Q: What does DFT-PBE give for IrBi4Br2 (space group I4/m)?
A: The volume per atom is 37.7 Å³/atom.

Q: What does DFT-r2SCAN give for KLaCo2O6 (space group C2/c)?
A: The volume per atom is 15.9 Å³/atom.

In experiments on SrCu4As2 (R-3m), the volume is 17.08 Å³/atom (diffraction).
Task: estimate the DFT-r2SCAN result for SrCu4As2 (space group R-3m).
Answer: volume per atom 16.8 Å³/atom

Q: What does DFT-r2SCAN give for GdFeNi4 (space group P-6m2)?
A: The volume per atom is 13.8 Å³/atom.

Task: estimate the DFT-PBE result for orthorhombic perovskite LaYO3.
Answer: volume per atom 15.5 Å³/atom

Q: What does DFT-r2SCAN give for LiAl2RuO6 (space group R3)?
A: The volume per atom is 9.2 Å³/atom.

Task: estimate the DFT-r2SCAN result for Sc4PtBi2 (space group I4/mcm).
Answer: volume per atom 24.6 Å³/atom

Experimentally, TlS (I4/mcm) has a volume of 25.76 Å³/atom (diffraction).
Task: estimate the DFT-r2SCAN result for tetragonal TlS (space group I4/mcm).
Answer: volume per atom 26.8 Å³/atom

Task: estimate the DFT-r2SCAN result for MnWN2 (space group P6_3/mmc).
Answer: volume per atom 10.1 Å³/atom

Q: What does DFT-PBE give for Eu2Si4N7 (space group F-43m)?
A: The volume per atom is 12.3 Å³/atom.

Q: What does r2SCAN+U give for FrPb2FeO6 (space group Pm)?
A: The volume per atom is 20.3 Å³/atom.

Task: estimate the r2SCAN+U+rVV10 result for AgMnSbBr6 (space group Pnn2).
Answer: volume per atom 28.7 Å³/atom

Task: estimate the DFT-PBE result for In4Hf3O12 (space group R3).
Answer: volume per atom 12.6 Å³/atom

Task: estimate the DFT-r2SCAN result for GdAuAl (space group P-62m).
Answer: volume per atom 21.2 Å³/atom

Task: estimate the DFT-r2SCAN result for LiMnNiGe (space group F-43m).
Answer: volume per atom 12.3 Å³/atom

In experiments on CoCr2O4 (Fd-3m), the volume is 10.34 Å³/atom (diffraction).
Task: estimate the DFT-PBE result for spinel CoCr2O4 (space group Fd-3m).
Answer: volume per atom 10.4 Å³/atom

Q: What does DFT-r2SCAN give for YZnSn (space group P-6m2)?
A: The volume per atom is 23.5 Å³/atom.

Q: What does DFT-r2SCAN give for Pd2PtCu (space group P4/mmm)?
A: The volume per atom is 14.2 Å³/atom.

Q: What does DFT-r2SCAN give for Np3Rh3Ga8 (space group Imm2)?
A: The volume per atom is 18.0 Å³/atom.

When AgO (C2/c) is measured, the volume is 13.31 Å³/atom (diffraction).
Q: What does DFT-PBE give for AgO (space group P4/mmm)?
A: The volume per atom is 13.4 Å³/atom.

Task: estimate the DFT-r2SCAN result for MnCoSn4 (space group I422).
Answer: volume per atom 19.4 Å³/atom

Q: What does DFT-r2SCAN give for NpSe2 (space group Cmcm)?
A: The volume per atom is 25.6 Å³/atom.

Q: What does DFT-r2SCAN give for Ba2TaO3(BO3) (space group P2_1/m)?
A: The volume per atom is 15.7 Å³/atom.

Task: estimate the r2SCAN+rVV10 result for Cu2ZnTcO6 (space group P1).
Answer: volume per atom 10.3 Å³/atom